{"formula": "L10 MnPd", "case": "uniaxial strain ∥ [001]: +3%", "xc": "PBEsol", "atomic volume [Å3/atom]": 14.0, "expt.": "unstrained MnPd (P4/mmm): volume = 14.84 Å³/atom (diffraction)"}